formula  symmetry  case  method  remark  top optical phonon [cm⁻¹]  lab value
MgCd2ZnTe4  I-4  -  r2SCAN  without LO-TO splitting  255  -
Fe3Al2Pb  P-6m2  -  MACE-MPA-0 (machine-learned potential)  without LO-TO splitting  298  -
Cr3Si-type Mo$_{3}$Si  -  -  PBEsol  without LO-TO splitting  340  -
Mg4CdO5  C2/m  -  r2SCAN  without LO-TO splitting  600  -
BaAu$_{2}$O$_{2}$  I4$_{1}$/amd, #141  -  PBEsol  without LO-TO splitting  543  -
LaIrCu  Imma  -  PBEsol  without LO-TO splitting  239  -
Sn$_{3}$Ge$_{2}$C  I$\bar{4}$m2, #119  -  HSE06  without LO-TO splitting  466  -
RbCa$_{2}$TaO$_{5}$  Immm, #71  -  PBEsol  without LO-TO splitting  727  -
SnBr$_{2}$  C2/m, #12  +1.5% axial strain along [100] at fixed cross-section  rVV10  without LO-TO splitting  152  -
LaCuS2  P3m1  +0.75% shear strain between [0001] and [1-100]  HSE06  without LO-TO splitting  311  -
ordered Ag$_{2}$ZnIn$_{0.5}$Ga$_{0.5}$  Cmmm, #65  +0.75% strain applied along the [001] axis  PET-MAD-S 1.6 (machine-learned potential)  without LO-TO splitting  168  -
RbNiBiF$_{6}$  P3, #143  -  r2SCAN  without LO-TO splitting  441  -
2H-AgAlO$_{2}$  -  -  r2SCAN  without LO-TO splitting  807  AgAlO2 (3-layer polytype, R-3m): highest zone-centre phonon = 711 cm⁻¹ (powder, Raman)
monoclinic Cu$_{2}$SiS$_{3}$  Cc, #9  +2.4% strain applied along the [001] axis  PBEsol  without LO-TO splitting  538  -
AgAl$_{4}$  R$\bar{3}$m, #166  -  PET-OMat-S (machine-learned potential)  without LO-TO splitting  326  -
TaVCu$_{6}$Zn$_{4}$  I4/mmm, #139  +2.4% shear deformation between [110] and [001]  PBEsol  without LO-TO splitting  283  -
RuRhInSn  F-43m  -  PBEsol  without LO-TO splitting  179  -
TiCu$_{2}$Ga  P6$_{3}$/mmc, #194  -  SevenNet-l3i5 (machine-learned potential)  without LO-TO splitting  240  -
PdGeS$_{4}$  P2/m, #10  -  optPBE-vdW  without LO-TO splitting  341  -
Ti$_{2}$Cu$_{3}$Ga  P4/mmm, #123  -  HSE06  without LO-TO splitting  232  -
CaTl2SiSe4  I-42m  -  PET-OMat-S (machine-learned potential)  without LO-TO splitting  382  -
Pb$_{2}$ZnSe$_{3}$  Cc, #9  -  r2SCAN  without LO-TO splitting  204  -
ordered BeCd$_{0.5}$Zn$_{0.5}$Se$_{2}$  Amm2, #38  -  r2SCAN  without LO-TO splitting  507  -
Mg$_{5}$HgO$_{6}$  Amm2, #38  -  PBEsol  without LO-TO splitting  625  -